Computed values

Within revPBE, Si replacing P (next to 3 Ag and 6 Ca) in Ca3Ag3P2Bi (P3, trigonal) (on 1 of 6 sublattice sites) is found to have a computed E_LUMO − E_HOMO of 0.000 eV.
Within PET-OMAD-S (machine-learned potential), In5N2As3 (R3m, rhombohedral) is found to have a minimum optical phonon frequency ω_min at the Γ point (imaginary modes negative) of 27.42 cm-1.
Within MS2, PbGeSSe (110) (Pmn21, orthorhombic) (7.6-Å-thick slab) is found to have a VBM depth below vacuum of 4.31 eV.
Within rSCAN, zinc-blende AlP (110) (F-43m, cubic) (11.6-Å-thick slab) is found to have a VBM depth below vacuum of 6.07 eV.
Zn replacing Al (site 2 of 5) in Al5P2As3 (R3m, rhombohedral) (on 1 of 20 sublattice sites) was studied in DFT-r2SCAN (remark: doubtful: the moment doesn't fit the electron count, so bands are partly filled on this k-mesh), where its computed largest Eg near the Fermi energy equals 1.474 eV and its computed E_LUMO − E_HOMO equals 0.000 eV.
Within PBE+D3(BJ), Se replacing Te in Sn2S3Te (P3m1, trigonal) (on 1 of 4 sublattice sites) is found to have a ΔE_sub of -0.60 eV.
Within DFT (LDA), a neutral Ge vacancy (site 2 of 6) in Ge3C (P3m1, trigonal) (cell size N_atoms = 32) is found to have a mean density of states in a window of roughly ±0.4 eV centred on EF of 0.191 states/eV per atom.
Within HSE06@PBE, HfSSe (P3m1, trigonal) is found to have a computed smallest direct gap of 2.532 eV.
Within PBE+D3(BJ), SnVSe4 (P2/m, monoclinic) is found to have a mean density of states in a window of roughly ±0.2 eV centred on EF of 0.562 states/eV per atom, a spin polarization near the Fermi level of 49.18 % and a maximum local spin moment of 0.894 μ_B.
AgLiF2 (11-20) (P63/mmc, hexagonal) (5.9-Å-thick slab) was studied in PBE+D4 (remark: doubtful: it includes the strain energy of another functional's geometry), where its E_surf equals 0.65 J/m².
Within DFT (LDA), a sheet of NbWS4 (Cm) (2 layers) is found to have a mean density of states in a window of roughly ±0.2 eV centred on EF of 0.495 states/eV per atom.
Within MACE-MPA-0 (machine-learned potential), PtCo3GeSi3 (R3, rhombohedral) is found to have a C44 of 66.11 GPa.
Within DFT-PBE, the (10-10) surface of wurtzite InAs (P63mc) (3.8 Å film) is found to have an E_surf of 0.33 J/m². As measured, InAs (F-43m) has a surface energy of 0.43 J/m² (single crystal, (110) face, indentation).
A sheet of CaH4CdO4 was studied in PBE+D3(BJ), where its computed largest Eg near the Fermi energy equals 2.826 eV and its computed E_LUMO − E_HOMO equals 2.826 eV.
BiScO2Se (Cmcm, orthorhombic) was studied in DFT-PBE, where its hole effective mass mh* harmonically averaged over directions equals 0.485 m_0 and its Γ-point frequency of the computational cell's topmost phonon branch equals 593.9 cm-1.
Within SevenNet-l3i5 (machine-learned potential), O replacing N in Al6C3N2 (R-3m, rhombohedral) (on 1 of 6 sublattice sites) is found to have a ΔE_sub of -1.81 eV.
P replacing C (site 5 of 5) in SiC (P3m1, trigonal) (on 1 of 20 sublattice sites) was studied in DFT-PBEsol (remark: doubtful), where its M_tot per cell equals 0.105 μ_B and its maximum local spin moment equals 0.002 μ_B.
Within DFT-PBE, the (10-11) surface of GeSb2Se2Te2 (R-3m) (11.0 Å film) is found to have an EA of 4.28 eV.
Within DFT-HSE06, MoW2Si6 (C222, orthorhombic) is found to have a computed smallest direct gap of 1.002 eV.
The (010) surface of VCrAs2 (Pmc21) (12.3 Å film) was studied in DFT-PBEsol, where its E_surf equals 2.45 J/m².
Sn8AuPt (100) (C222, orthorhombic) (12.9-Å-thick slab) was studied in DFT-PBEsol (remark: doubtful: the cells may differ in a second way, such as a distortion that only some of them made, so their differences needn't come from the stated change), where its workfunction equals 4.22 eV.
Within DFT-PBE, Sn3TiBa4O12 (Im-3m, cubic) is found to have an enthalpy of formation of -2.40 eV per atom.
Within PBE+D3(BJ), As replacing S in WTaS2Se2 (P-6m2, hexagonal) (dopant: As, 12.5%) is found to have a mean density of states in a window of roughly ±0.4 eV centred on EF of 0.415 states/eV per atom.
AlInSb2 (11-20) (P3m1, trigonal) (6.8-Å-thick slab) was studied in PET-MAD-S 1.6 (machine-learned potential), where its E_surf equals 0.50 J/m².
Within HSE06@PBE, an atomically thin sheet of 4H-SnS2 (P63mc, hexagonal) (thickness of 4 layers) is found to have a computed bandgap energy of 2.03 eV. As measured, bulk SnS2 (4-layer polytype, P63mc) has a band gap of 2.22 eV (optical absorption).
Within DFT-PBEsol, N replacing O in MoMnBa2O6 (Fm-3m, cubic) (dopant: N, 16.7%) is found to have a unit-cell parameter a of 8.064 Å, a mean dopant–neighbour distance over the 2 closest atoms of 1.897 Å and a lattice volume change on a per-atom basis of 1.550 %.
La replacing Y in YB6 (Pm-3m, cubic) (on 1 of 4 sublattice sites) was studied in DFT-PBEsol, where its mean density of states in a window of roughly ±0.4 eV centred on EF equals 0.121 states/eV per atom.
Within DFT-PBE, alpha-PbO2-type GeO2 (100) (6.6-Å-thick slab) is found to have an E_surf of 1.30 J/m².
Within DFT (LDA), MgLi2 (I4/mmm, tetragonal) is found to have a mean density of states in a window of roughly ±0.4 eV centred on EF of 0.472 states/eV per atom.
An atomically thin sheet of TaSTe (R3m, rhombohedral) (1 monolayer) was studied in DFT (LDA) (remark: doubtful), where its workfunction equals 4.42 eV.
Within DFT-PBE, SnTiSr2O6 (Fm-3m, cubic) is found to have a mean atomic volume of 13.1 Å^3/atom.
SnTi2N3Br (110) (P4/mmm, tetragonal) (4.3-Å-thick slab) was studied in DFT-PBEsol, where its average distance from each atom to its closest neighbor equals 2.093 Å, its film thickness (nucleus to nucleus) equals 4.801 Å and its minimum interatomic distance equals 1.826 Å.